With r2SCAN+rVV10, we obtain for CaTe<sub>2</sub>Br (Cmcm) (wavelength: 633, thickness: 10) a yellowness b* of 6, a chroma C* of 7, a share of sunlight that a flat surface absorbs of 34 %, a transmittance of daylight through a film 10 nm thick of 83 %, a width of the hyperbolic range of photon energy of 2.99 eV and a contrast of the reflectance between polarisations at 633 nm of 76 points. With r2SCAN, we obtain for CsCl-type IrGa (Pm-3m) a density of 15.69 g/cm³, a cohesive energy of 5.41 eV/atom and a states at Fermi level of 0.26 per eV per atom. Calculations on InSb2S4I (C2/m) with r2SCAN+rVV10 yield an energy of formation of -0.5 eV per atom. Calculations on TlBaLaCl6 (P-6) with r2SCAN+rVV10 yield a calculated band gap of 3.9 eV. Calculations on Be<sub>2</sub>PtNi (Fm-3m) with r2SCAN yield a density of 11.21 g/cm³, an energy above competing phases of -31 meV/atom, a cohesive energy of 5.13 eV/atom and a states at Fermi level of 0.36 per eV per atom. Calculations on dysprosium trichloride (DyCl<sub>3</sub>) (C2/m) with r2SCAN+rVV10 yield a volume of 30 Å³ per atom. As measured, DyCl3 (Cmcm) has a volume of 23.97 Å³/atom (diffraction). With r2SCAN, we obtain for Sr3Sn2N2 (P21/m) a spin polarisation of the current, negative for the minority spin of 0.0 %, a lowest plasma frequency of any direction of 0.46 eV, a highest plasma frequency of any direction of 4.25 eV, a resistivity times mean free path of 43.7 10⁻¹⁶ Ω m², a resistivity times mean free path, along the best axis of 15.2 10⁻¹⁶ Ω m² and a Fermi velocity of 5.36 10⁵ m/s. With HSE06, we obtain for Hg<sub>5</sub>Cl<sub>4</sub> (C2/m) a calculated least direct gap of 2.79 eV. Calculations on BaBeGeO4 (I-4) with r2SCAN yield a largest coupling of a longitudinal thickness vibration of 3.6 %, a largest longitudinal piezoelectric stress coefficient of 0.61 C/m² and a hydrostatic piezoelectric coefficient of 0.0 pC/N. Calculations on mercury(II) metavanadate (HgV<sub>2</sub>O<sub>6</sub>) (C2/m) with r2SCAN yield an electronic permittivity of 5.72. With r2SCAN+rVV10, we obtain for LaGeBi (Cmcm) a volume of 28 Å³ per atom. With PBEsol, we obtain for Cd<sub>2</sub>Ca (Imma) a resistivity at 300 K of 21 μΩ cm. With r2SCAN+rVV10, we obtain for BaScBr5 (C2/c) an energy of formation of -2.1 eV per atom. With r2SCAN, we obtain for GaSrF (Cmcm) a density of 4.48 g/cm³, an energy above competing phases of 136 meV/atom, a cohesive energy of 4.12 eV/atom and a states at Fermi level of 0.21 per eV per atom. With HSE06, we obtain for AgSiP (R3m) a net moment of 0.0 μB per atom. With r2SCAN+rVV10, we obtain for TaNbO4Br2 (P21/m) an energy of formation of -2.4 eV per atom. With PBEsol, of the electrons alone, at long wavelengths, we obtain for ZrPbS<sub>3</sub> (Pnma) a refractive index of 3.182 and a birefringence of 0.295. Calculations on Zr<sub>4</sub>Rb<sub>3</sub>Se<sub>8</sub> (R3m) with r2SCAN+rVV10 yield a spin polarisation of the current, negative for the minority spin of 0.0 %, a root-mean-square Fermi velocity of 4.86 10⁵ m/s, a lowest plasma frequency of any direction of 0.32 eV, a resistivity times mean free path of 27.2 10⁻¹⁶ Ω m², a resistivity times mean free path, along the best axis of 18.3 10⁻¹⁶ Ω m² and a highest plasma frequency of any direction of 3.68 eV. Calculations on ZnBa<sub>2</sub>TeO<sub>6</sub> (Fm-3m) with DD-r2SCANH with spin-orbit coupling yield a calculated band gap of 3.6 eV. In experiments on ZnBa2TeO6 (12-layer polytype, R-3m), the band gap is 3.52 eV (powder, UV-visible absorption). With PBEsol, we obtain for ScSr<sub>2</sub>AsO<sub>6</sub> (R-3) (remark: without LO-TO splitting) a top optical phonon of 791 cm⁻¹. With r2SCAN, we obtain for NaBiTi2O6 (R-3) a net moment of 0.0 μB per atom. Calculations on barium hafnium sulfide (BaHfS<sub>3</sub>) (I4/mcm) with r2SCAN+rVV10 yield an energy of formation of -2.2 eV per atom. Calculations on cubic rubidium calcium trifluoride with G0W0 with the Bethe-Salpeter equation (from r2SCAN) yield an energy of the lowest direct exciton by G0W0 and the Bethe-Salpeter equation of 9.91 eV and a calculated binding energy of the exciton that the optical gap counts of 1.34 eV. Calculations on AlCo<sub>2</sub>Ge<sub>2</sub> (P-3m1) (compare: mixture) with PBEsol against the same mixture yield an energy in PBEsol above the mixture of its competing phases of -3 meV per atom.